Crystal & Symmetry & Theory & Volume [Å³/atom] & measured \\
\hline
monoclinic manganese iron sulfide MnFe$_2$S$_4$ & C2, No. 5 & r2SCAN & 23 & - \\
orthorhombic nickel selenide Ni$_2$Se$_3$ & Cmc2$_1$, No. 36 & r2SCAN & 17 & - \\
monoclinic dicalcium ferrite & C2, No. 5 & r2SCAN+U+rVV10 & 13 & Ca2Fe2O5 (Pnma): volume 12.40 Å³/atom (diffraction) \\
orthorhombic yttrium rhodium silicide Y$_4$Rh$_4$Si$_7$ & Cmme, No. 67 & r2SCAN & 18 & - \\
tetragonal thallium gallium fluoride TlGaF$_4$ & P4/mbm, No. 127 & PBEsol & 15 & - \\
tetragonal magnesium thiogallate & I$\bar{4}$, No. 82 & r2SCAN+rVV10 & 22 & MgGa2S4 (C2/c): volume 20.81 Å³/atom (diffraction) \\
Mg2Ni2In & P4/mbm & r2SCAN & 16 & - \\
orthorhombic lithium chromium oxide LiCr$_2$O$_4$ & Imma, No. 74 & r2SCAN+U & 10 & - \\
hexagonal strontium manganite & P6$_3$/mmc, No. 194 & r2SCAN+U & 12 & - \\
monoclinic magnesium vanadium oxide Mg$_2$VO$_3$ & C2/m, No. 12 & r2SCAN+U & 10 & - \\
Lu4CuFe2O12 & C2 & r2SCAN+U & 11 & - \\
cubic intermetallic Zr$_6$CuSn & Fm$\bar{3}$m, No. 225 & PBEsol & 20 & - \\
orthorhombic iron dioxide & Fddd, No. 70 & r2SCAN+U & 12 & FeO2 (P1): volume 14.21 Å³/atom (diffraction) \\
hexagonal iron aluminum germanide Fe$_3$AlGe$_2$ & P6/mmm, No. 191 & r2SCAN & 15 & - \\
rhombohedral potassium sodium copper phosphide K$_2$NaCu$_3$P$_2$ & R3m, No. 160 & HSEsol & 21 & - \\
orthorhombic lithium europium copper germanide LiEu$_2$CuGe$_2$ & Imm2, No. 44 & PBE & 22 & - \\